Computed values

Hf2ZrTiN4 (space group Cm), +1.6% biaxial strain in the (001) plane, other dimensions held / PBE / calculated VBM–CBM gap: 0.00 eV
θ-Al2O3 (space group C2/m), -2% biaxial strain in the (001) plane / HSE06@PBE / calculated VBM–CBM gap: 6.70 eV; vs expt.: unstrained Al2O3 (θ, C2/m): band gap 7.4 eV
InSbSe2Te (space group R3m), +1% biaxial strain in the (0001) plane / HSE06@PBE (remark: doubtful: the step to a band edge, which was taken from another method's bands, may not hold here) / calculated VBM–CBM gap: 0.26 eV
Ca2OsH6 (space group Fm-3m), -1% biaxial strain in the (110) plane / HSE06 / calculated VBM–CBM gap: 4.07 eV
Zr3Sn3N8 (space group R-3m) / HSE06@PBE / calculated VBM–CBM gap: 2.97 eV
GaAl2As3 (space group I-4m2), +2% biaxial strain in the (001) plane / GW (G0W0@PBE) / calculated VBM–CBM gap: 1.57 eV
SnSi2CGe2 (space group P3m1), +2% biaxial strain in the (0001) plane, other dimensions held / r²SCAN / calculated VBM–CBM gap: 0.00 eV
GaAlAs2 (space group Cm), -0.75% uniaxial strain along [100] / HSE06@PBE / calculated VBM–CBM gap: 1.77 eV
cubic AlP, +2.4% biaxial strain in the (110) plane, other dimensions held / GW (G0W0@PBE) / calculated VBM–CBM gap: 2.28 eV; vs expt.: unstrained AlP (F-43m): band gap 2.45 eV (300 K, indirect absorption edge)
Ti2NBr (space group Pmm2) / MS2 / calculated VBM–CBM gap: 0.00 eV
In6SSe2Te6, sheet / PBE / calculated VBM–CBM gap: 0.00 eV
marcasite-type RuP2 (space group Pnnm), +1% uniaxial strain along [100] / HSE06@PBE / calculated VBM–CBM gap: 0.90 eV; vs expt.: unstrained RuP2 (Pnnm): optical gap 1.0 eV (ceramic, 298 K, approximate, sintered, diffuse reflectance)
In5ScN6 (space group P31m) / GLLB-SC / calculated VBM–CBM gap: 1.69 eV
rock-salt ZnO, +0.5% biaxial strain in the (001) plane / WC / calculated VBM–CBM gap: 0.81 eV; vs expt.: unstrained ZnO (P63mc): band gap 3.3 eV (298 K)
GeSnO2 (space group P2_1/m) / rev-vdW-DF2 / calculated VBM–CBM gap: 0.55 eV
BaCl2 (space group P-62m), -3% uniaxial strain along [0001] / PBE0@PBE / calculated VBM–CBM gap: 6.44 eV
SrSnO3 (space group Pm-3m), at 10 GPa / WC / calculated VBM–CBM gap: 2.04 eV; vs expt.: SrSnO3 (Pnma) at ambient pressure: band gap 3.9 eV (powder, 295 K, UV-Vis-NIR reflectance)
In2Ga3AlAs6 (space group Cm) / HSE06@PBE / calculated VBM–CBM gap: 0.87 eV
AlBAs2 (space group C2/m) / LDA / calculated VBM–CBM gap: 0.00 eV
Si2GeSn (space group P-4m2), -1% biaxial strain in the (001) plane / LDA (remark: doubtful: the gap is so narrow that the bands may be crossed or inverted) / calculated VBM–CBM gap: 0.14 eV
Sn3Ge2 (space group R-3m), on the lattice of Pb3Ge2 / rVV10 / calculated VBM–CBM gap: 0.00 eV
CuZn2O3 (space group Imm2) / PBE / calculated VBM–CBM gap: 0.00 eV
SnSb2Te4, sheet, +6% uniaxial strain in its plane, at right angles to a shortest lattice vector / PBE0@PBE / calculated VBM–CBM gap: 0.89 eV
TiWO4 (space group I-4m2), -2.25% biaxial strain in the (001) plane, other dimensions held / r2SCAN+rVV10 / calculated VBM–CBM gap: 0.00 eV